Computed values

Calculations on ordered In0.4Ga0.6P (space group R3m) (at p = 6 GPa) with PET-OMAD-S (machine-learned potential) (remark: without LO-TO splitting) yield a highest optical phonon frequency at Γ of 399 cm^-1.

With PBE, we obtain for K2HfF6 (potassium hexafluorohafnate) (space group Fm-3m) a volume per atom of 18.5 Å³ per atom.

With PBEsol, we obtain for CsAu3PCl (space group P3m1) (remark: doubtful: it includes the strain energy of another functional's geometry) an E_f of -0.31 eV/atom.

Calculations on Nb2CN (space group C2/m) (uniaxially strained by +1.5% along [100]) with PBE yield a density of states within about 0.4 eV of the Fermi energy of 0.371 states/eV per atom, an E_strained − E_unstrained of 3.526 meV atom⁻¹ and a uniaxial stress (+ tensile, − compressive) of 6.744 GPa.

With LDA, we obtain for TiGeO4 (space group F-43m) a calculated min. direct gap of 4.636 eV.

Calculations on Sn4S5Se3 (space group P3m1) (-1.5% biaxial strain in the (0001) plane, other dimensions held) with PBE+D3(BJ) (remark: doubtful: the gap is so narrow that the bands may be inverted) yield an electron effective mass m* of 0.31 m_0.

With PBE, we obtain for YAlGe (space group I41md) a ρ of 4.947 g/cc, a nearest-neighbor distance averaged over all atoms of 2.666 angstrom, a lattice parameter a of 4.153 angstrom, a unit-cell edge length c of 14.68 angstrom and an Y-site bond length averaged over the 12 nearest neighbours of 3.190 angstrom.

With r²SCAN, we obtain for In2MoO6 (space group P42/mnm) an electron effective mass m* of 0.65 m_0.

Calculations on Ni3Zn3Ge2 (space group Pm) ((001) biaxial strain, ε = +0.5%) with PET-OMat-S (machine-learned potential) yield an E_strained − E_unstrained of 0.317 meV atom⁻¹ and a mean in-plane stress σ∥ (positive = tensile) of 0.785 GPa.

With LDA, we obtain for Ta (tantalum) (space group Im-3m) a bulk modulus K of 218 GPa. Experimentally, it has a bulk modulus of 200 GPa (300 K).

Calculations on a two-dimensional structure of BiSbS3 with PBEsol (remark: doubtful) yield an electron affinity χ of 5.33 eV.

Calculations on Hf3WO8 (space group C222) with LAK yield an E_f of -3.31 eV/atom.

Calculations on B20 cobalt monogermanide (space group P213) with LDA yield a volume per atom of 11.7 Å³ per atom.

With PW91, we obtain for SnSi2O6 (space group C222) (remark: doubtful: it includes the strain energy of another functional's geometry) an E_f of -2.36 eV/atom.

Calculations on HoSmCr8Si2 (space group P6/mmm) with PBE yield an E_f of 0.04 eV/atom.

With PBEsol, we obtain for Ti4AlN3 MAX phase ((0001) biaxial strain, ε = +2%) a lattice strain Δd/d0 of the (0001) planes of -1.114 %.

With PBE, we obtain for Cr5Te8 (space group C2/m) a density of states within about 0.4 eV of the Fermi energy of 0.328 states/eV per atom, a spin polarization near the Fermi level of 19.38 % and a largest single-site spin moment (m_max) of 3.311 μ_B.

Calculations on LiCuIn2Se4 (space group I-4) ((001) biaxial strain, ε = -3.6%) with LDA (remark: without LO-TO splitting) yield a highest optical phonon frequency at Γ of 442 cm^-1.

With MACE-MPA-0 (machine-learned potential), we obtain for Li4Mg2PbSn (space group R-3m) a volume per atom of 19.2 Å³ per atom.

With PET-OMAD-S+D3(BJ) (machine-learned potential), we obtain for ordered Zr0.5Ti0.5I4 (space group P2) a lowest q = 0 optical phonon frequency ν_opt (minus sign if imaginary) of 31.88 cm^-1.

Calculations on GaBNSb (space group P-6m2) (at 1 GPa) with PBE+D3(BJ) yield a volume per atom of 18.7 Å³ per atom.

With PBE, we obtain for beta-silicon nitride an E_f of -1.10 eV/atom. As measured, it has a formation enthalpy of -828 kJ/mol (powder, 298.15 K, fluorine combustion calorimetry).

With PBEsol, we obtain for Sc2AsN (space group Cm) (on the lattice of Ga2AsN) a nearest-neighbor distance averaged over all atoms of 2.125 angstrom and a mean distance between the Sc site and its first-shell neighbors of 2.023 angstrom.

With r²SCAN, we obtain for KCl (potassium chloride) (at p = 2 GPa) a calculated VBM–CBM gap of 6.15 eV. Measurements on KCl (Fm-3m) at ambient pressure find a band gap of 8.4 eV (direct).